Simulation summary

According to DFT (r2SCAN), Mg$_3$Cd$_3$SeTe$_5$ [P3m1] has a lattice parameter a of 4.555 Å, a unit cell dimension c of 22.27 Å, a ρ of 4.677 g/cc, an average nearest-neighbour interatomic distance of 2.758 Å, a shortest center-to-vertex distance in the Cd coordination polyhedron of 2.735 Å and a distance from Cd to its farthest first-shell neighbor of 2.844 Å.
According to DFT (r2SCAN), PtIn2 [Fm-3m] (+2% biaxial strain in the (001) plane) has a wavenumber of the lowest-lying optical phonon at the Brillouin zone centre (negative if imaginary) of 125.6 cm-1.
According to PET-OMAD-S (machine-learned potential), InGa$_2$N$_3$ [Imm2] has a ΔE$_f$ of -0.4 eV atom⁻¹.
At the WC level, Si3C [P-4m2] (+1.2% biaxial strain in the (001) plane) shows a DOS near E$_F$ (about ±0.2 eV) of 0.094 states/eV per atom.
According to rigid-ion Morse (force field), magnesium metasilicate ilmenite has a V/N of 9 Å^3/atom. As measured, it has a volume of 8.75 Å³/atom (diffraction).
According to DFT (PBE), Co4NiSi10 [C2/m] (+0.8% uniaxial strain along [001]) has a distance from Si to its farthest first-shell neighbor of 2.742 Å and an avg. transverse strain ε$_T$ of -0.287 %.
According to DFT (PBE), ordered In$_{0.5}$Al$_{0.5}$N [P4/mmm] has a second-order elastic constant C$_{33}$ of 305.6 GPa and a second-order elastic constant C$_{44}$ of 168.8 GPa.
At the DFT (LDA) level, AlInGa2O6 [No. 146] (constrained to the ScInGa2O6 lattice) (remark: doubtful) shows an orientationally averaged effective hole mass (harmonic average) of 1.716 m₀.
At the DFT (PBEsol) level, RbNaH$_2$O$_2$ [Pm] (under uniaxial strain of -3% in the [001] direction, other dimensions fixed) (remark: without LO-TO splitting) shows an ω$_{max}$(Γ) of 3714 cm-1.
At the SevenNet-l3i5 (machine-learned potential) level, SrCaRu$_2$O$_6$ [Imm2] (uniaxially strained by +2% along [100]) shows a strain-induced change in total energy of 2.232 meV per atom and a σ$_{uniaxial}$ (tensile > 0) of 2.939 GPa.
At the rev-vdW-DF2 level, boron nitride [P$\bar{6}$m2] (under uniaxial strain of +3% in the [11$\bar{2}$0] direction, other dimensions fixed) shows an average nearest-neighbour interatomic distance of 1.457 Å, a shortest center-to-vertex distance in the B coordination polyhedron of 1.457 Å and a distance from B to its farthest first-shell neighbor of 1.479 Å.
At the DFT (PBEsol) level, Ni$_2$Ga$_2$N [P4/mmm] (remark: without LO-TO splitting) shows an ω$_{max}$(Γ) of 740 cm-1.
According to rigid-ion Morse (force field), SnGeSi$_2$O$_8$ [Pmmm] (uniaxially strained by +2.4% along [010]) has a V/N of 10 Å^3/atom.
According to DFT (PBE), CoNiAl$_2$ [P4/mmm] (-3.6% (110) biaxial strain) has a theoretical VBM–CBM gap of 0.0 eV.
At the DFT (PBE) level, YFeGa [Pnma] shows a ΔE$_f$ of -0.3 eV atom⁻¹.
At the DFT (PBEsol) level, NbRu [P4/mmm] (under uniaxial strain of +1% in the [110] direction, other dimensions fixed) (remark: without LO-TO splitting) shows an ω$_{max}$(Γ) of 155 cm-1.